Experiment gives TaPt3 (Pmmn) a volume of 15.39 Å³/atom (diffraction). TaPt3 (space group P4/mmm) was studied in DFT-LDA, where its V/N equals 15 Å^3/atom. Within PET-OMat-S (machine-learned potential), Bi4PtPd3La4 (space group P-43m, cubic) is found to have an incompressibility of 72 GPa. Experimentally, unstrained CdSe (P63mc) has a volume of 28.05 Å³/atom (diffraction). sphalerite-type cadmium(II) selenide (-3% biaxial strain in the (110) plane) was studied in bond-order (force field), where its V/N equals 27 Å^3/atom. Within GGA-PBEsol, Cd2ZnPbSe2Te2 (space group Cm, monoclinic) is found to have a V/N of 30 Å^3/atom.